Simulation summary

| compound | symmetry | system | measured | functional | result |
|---|---|---|---|---|---|
| rhombohedral Ca2Si3C | R32 | - | - | GGA-PBE | mean atomic volume 17.9 Å³ per atom |
| tetragonal divanadium hydride | I41/amd | under biaxial strain of -3% in the (001) plane | - | MACE-MPA-0 (machine-learned potential) | mean atomic volume 9.5 Å³ per atom |
| 1T-titanium diselenide | - | - | - | optB88-vdW | ΔEf -1.22 eV/atom |
| cubic ScBiO3 (scandium bismuth oxide) | Pm-3m | - | - | GGA-PBE | ΔEf -1.97 eV/atom |
| trigonal YGa2N3 (yttrium gallium nitride) | P-3m1 | same cell size and shape as YSc2N3 | - | GGA-PBE | average nearest-neighbour interatomic distance 2.302 angstrom; ⟨d⟩ from the Ga site to its 6 NNs 2.287 angstrom |
| monoclinic PdPt2Co3O6 (palladium platinum cobalt oxide) | C2/m | under 8 GPa | - | PET-OMat-S (machine-learned potential) | mean atomic volume 10.1 Å³ per atom |
| beta-gallium nitride | - | - | band gap = 3.3 eV (zincblende, 0 K) | rVV10 | calculated lowest direct bandgap 1.300 eV |
| WMoAsP | Pmm2 | +3% uniaxial strain along [010] | - | GGA-PBE | unit-cell edge length a 3.253 angstrom; length of lattice vector b 13.58 angstrom; unit cell dimension c 5.644 angstrom; density ρ 10.28 g/cm3; average nearest-neighbour interatomic distance 2.511 angstrom; minimum first-shell distance around W 2.467 angstrom |
| trigonal MoSeTe | P3m1 | under biaxial strain of -0.75% in the (0001) plane | - | PBE+D3(BJ) | mean atomic volume 21.6 Å³ per atom |
| NiCu2Zn | P4/mmm | - | volume = 12.01 Å³/atom (diffraction) | r²SCAN | mean atomic volume 11.6 Å³ per atom |
| perovskite cesium cadmium fluoride | - | +3.6% uniaxial deformation along [001] | - | PBE+D3 | mean atomic volume 19.0 Å³ per atom |
| tetragonal intermetallic ReCu | P4/mmm | - | - | GGA-PBE | bulk modulus B 242 GPa |